First-principles data

At the PET-OMat-S (machine-learned potential) level, antifluorite Li2Se shows an average lattice thermal conductivity at room temperature of 8.571 W/(m·K) and an isotropic average of the lattice thermal conductivity tensor at room temperature in the absence of isotopic disorder of 9.184 W/(m·K).
According to PET-MAD-S 1.6 (machine-learned potential), AlB2-type ScB2 (pressure: 6 GPa) (remark: without LO-TO splitting) has a maximum zone-center phonon frequency (no LO-TO splitting) of 741 cm^-1.
At the PET-OMAD-S (machine-learned potential) level, cubic ZnTe [F-43m, cubic] shows a Debye temperature from elastic wave velocities of 221.5 K. Experiment gives it a Debye temperature of 223 K.
At the GW (G0W0@PBE) level, cubic ordered In0.25Al0.75Sb [P-43m, cubic] shows a calculated band gap of 1.38 eV.
At the PBEsol level, Nb4Al2CN [P-3m1] shows a minimum optical phonon frequency ω_min at the Γ point (imaginary modes negative) of 84.21 cm^-1.
According to Stillinger-Weber (force field), cubic ordered ZnTe0.75Se0.25 [P-43m, cubic] has a V/N of 26.9 Å³ per atom.
According to PET-OMAD-S (machine-learned potential), Ba2SrAl3Ge3H3 [R3] has a bulk modulus B0 of 48 GPa.
At the WC level, Rb [Im-3m] (+1.6% biaxial strain in the (001) plane, other dimensions held) shows a calculated band gap of 0.00 eV. Measurements on unstrained Rb (Im-3m) find a band gap of 0 eV (a metal, no gap).
According to PBE, Ru2Ti3 [I4/mmm] has a V/N of 15.0 Å³ per atom.
At the r2SCAN level, Pt2Ga3 [P-3m1] shows a V/N of 16.4 Å³ per atom. Experiment gives it a volume of 15.95 Å³/atom (diffraction).
According to LDA, tetragonal HfSiC2 [P-4m2, tetragonal] (-3% strain along the [100] axis, no transverse cell relaxation) has a calculated band gap of 0.00 eV.
According to mBJ, cubic CsAu [Pm-3m, cubic] (biaxial ε∥ = +2.4%, (110) plane) has a calculated minimum direct band gap of 1.326 eV.